Simulation summary

1. La3AuZn2 in P4/mmm, (110) surface, 5.3 Å film: r²SCAN+SOC average DOS within approximately ±0.2 eV of the Fermi level 1.306 states/eV per atom
2. RuCoAl2 in No. 25, neutral vacancy on the Al sublattice (V_Al) (next to 6 Al, 2 Co and 6 Ru), 24-atom cell, from the pure elements: DFT-LDA (remark: doubtful: it includes the strain energy of another functional's geometry) defect formation enthalpy ΔH_f 4.65 eV
3. HfVS2Se2 in No. 12, freestanding sheet, 1 layer: r²SCAN+SOC average DOS within approximately ±0.2 eV of the Fermi level 0.315 states/eV per atom, largest on-site spin moment 1.417 μB, largest absolute orbital contribution to an atom's magnetic moment 0.023 μB
4. (1 1 0)-oriented Zr4N surface in No. 64, 8.4 Å film: r²SCAN workfunction 3.03 eV
5. (10-10)-oriented Cd5ZnSe6 surface in No. 157, 19.1 Å film: Stillinger-Weber (force field) surface energy 0.79 J m⁻²
6. YAgOSe in R-3m: GGA-PBEsol C13 78.22 GPa, C33 145.3 GPa, C44 62.15 GPa, VRH Poisson's ratio 0.318, polycrystalline longitudinal sound velocity 4.810 km s⁻¹, polycrystalline shear wave velocity 2.487 km s⁻¹
7. ordered In0.875Ga0.125Sb in No. 25, neutral vacancy on the In sublattice (V_In) (site 1 of 5), 32-atom cell, from the pure elements: HSE (remark: doubtful: it includes the strain energy of another functional's geometry) defect formation enthalpy ΔH_f 3.24 eV
8. LaAg4Al2 in No. 139: r²SCAN E_form -0.27 eV atom⁻¹
9. NiTeO2 in No. 166: GGA-PBEsol average DOS within approximately ±0.4 eV of the Fermi level 0.550 states/eV per atom, largest on-site spin moment 1.249 μB
10. (1 0 0)-oriented Li2RaGeSe4 surface in No. 121, 7.0 Å film: HSE calculated smallest direct gap 3.073 eV
11. (11-20)-oriented Ba2PtPdGa6 surface in No. 166, 13.1 Å film: optPBE-vdW (remark: doubtful: it includes the strain energy of another functional's geometry) surface energy 0.76 J m⁻²
12. CaTi2O4 in No. 63, Pt substitutional on Ca (Pt_Ca), 1 in 6: PBEsol+DMFT largest long-lived d-shell local moment in the paramagnetic state 0.362 μB, largest instantaneous d-shell moment m_inst 1.353 μB
13. Cu2Ti3CrS8 in R-3m, Te substituting for S (next to 1 Cu and 3 Ti), 1 in 16: SOGGA11 (remark: not the ground state; doubtful) spin polarization near E_F -0.89 %, net spin magnetization integrated over the cell 5.387 μB
14. YAg9Bi2 in No. 2, neutral vacancy on the Bi sublattice (V_Bi), 36-atom cell: r²SCAN+SOC average DOS within approximately ±0.4 eV of the Fermi level 0.393 states/eV per atom
15. Ta4Mo3 in No. 166: GGA-PBEsol E_form -0.17 eV atom⁻¹
16. K3NaAg2SbBi in No. 6: HSEsol (remark: doubtful: it includes the strain energy of another functional's geometry) excess enthalpy over a mechanical mixture of Amm2 Na4Ag2SbBi and Amm2 K4Ag2SbBi 12.57 meV per atom
17. ordered CdS0.6Te0.4 in No. 44: HSE volume 29.1 Å³/atom
18. Mn2TiS4 in No. 8: PET-OMat-S (machine-learned potential) volume 15.7 Å³/atom
19. Mg2GeSiN4 in No. 31: PBEsol+U calculated largest energy gap near the Fermi level 2.498 eV, calculated energy of the lowest unoccupied state relative to the highest occupied state 2.498 eV
20. gamma-CsPbI3 in Pnma, (010) surface, 9.5 Å film: r²SCAN calculated band gap 3.18 eV
21. LaMnFeSi2 in No. 119, neutral vacancy on the Fe sublattice (V_Fe), 25-atom cell, from the pure elements: r²SCAN (remark: doubtful: the cell may not be fully relaxed) defect formation enthalpy ΔH_f 0.68 eV
22. GaS in No. 12: r²SCAN+D3(BJ) volume 21.5 Å³/atom; vs observed: GaS (P63/mmc): volume 21.57 Å³/atom (diffraction)
23. La2ScPt4Ga3 in No. 115, neutral interstitial C atom (C_i), 30-atom cell, from the pure elements: r²SCAN+SOC (remark: doubtful: it includes the strain energy of another functional's geometry) defect formation enthalpy ΔH_f 1.19 eV
24. Y2Pt3AlGe4 in No. 115, Si substitutional on Ge (Si_Ge) (site 3 of 3), 1 in 16: AM05 (remark: doubtful: it includes the strain energy of another functional's geometry) substitutional energy -0.54 eV